Se (Cmme) by DFT-LDA → volume 27 Å³ per atom [measured: Se (P21/c): volume 28.47 Å³/atom (173 K, diffraction)]
Cs$_4$Mg$_2$SnSi (Amm2) by WC → volume 43 Å³ per atom
Ag3AsSe3 (R3c), +1.5% biaxial strain in the (0001) plane by DFT (r2SCAN) → volume 24 Å³ per atom [measured: unstrained Ag3AsSe3 (R3c): volume 23.06 Å³/atom (diffraction)]
GeSnO4 (C2), at 5 GPa by PET-MAD-S 1.6 (machine-learned potential) → volume 14 Å³ per atom
Hf$_2$Br$_5$Cl (Amm2) by vdW-DF3-opt2 → volume 29 Å³ per atom
Sn$_3$PbTe$_4$ (Pm$\bar{3}$m), at p = 1.5 GPa by DFT (PBEsol) → volume 31 Å³ per atom
Pb$_2$SeS (P4/mmm) by DFT (PBEsol) → volume 27 Å³ per atom
NbMo$_7$ (P4/mmm), at p = 10 GPa by DFT (r2SCAN) → volume 15 Å³ per atom
C$_2$H$_4$Sb$_4$ (Cc) by DFT-LDA → volume 19 Å³ per atom
Cs2InBiI6 (R3) by DFT-LDA (remark: doubtful) → volume 44 Å³ per atom
La$_2$Fe$_{17}$ (R$\bar{3}$m), biaxial ε$_∥$ = +2%, (0001) plane by MACE-MPA-0 (machine-learned potential) → volume 15 Å³ per atom
Nb$_6$MnMg (Pm$\bar{3}$), -1.6% axial strain in the [111] direction by MACE-MPA-0 (machine-learned potential) → volume 18 Å³ per atom
Ba$_2$CdSb$_2$ (Cmc2$_1$) by hybrid DFT (HSE06) → volume 38 Å³ per atom
ZrTi$_5$C$_4$ (P3m1) by HSE12s → volume 13 Å³ per atom
FePdS$_2$ (P$\bar{6}$m2) by OFR2 (remark: doubtful) → volume 15 Å³ per atom
In$_3$AlNAs$_3$ (P3m1), biaxial ε$_∥$ = +2.4%, (0001) plane by r2SCAN+SOC → volume 24 Å³ per atom